First-principles data

tetragonal VInO4 (#88) | MACE-MPA-0 (machine-learned potential) (remark: without LO-TO splitting) | highest phonon wavenumber at q = 0 (without LO–TO splitting): 790 cm⁻¹ [measured: VInO4 (Cmcm): highest zone-centre phonon 918 cm⁻¹ (Raman)]
cubic Ir3RuSr8 (#221), -1% uniaxial strain along [111] | r²SCAN | lattice parameter a: 7.217 Å | ρ_calc: 6.091 g/cm3 | average nearest-neighbor distance: 3.100 Å | shortest Ru–neighbor distance in the first coordination shell: 3.102 Å | largest Ru–ligand distance in the first coordination shell: 3.143 Å | average transverse strain: 0.414 %
rhombohedral Al6GaAs7 (#160) | PBEsol+D3(BJ) | formation energy: -0.3 eV/atom
cubic TlIrRuHf (#216) | PBEsol+DMFT | largest persistent d-electron local moment in the paramagnet: 0.074 μ_B | largest instantaneous d-shell magnetic moment: 1.447 μ_B | quasiparticle mass enhancement: 1.107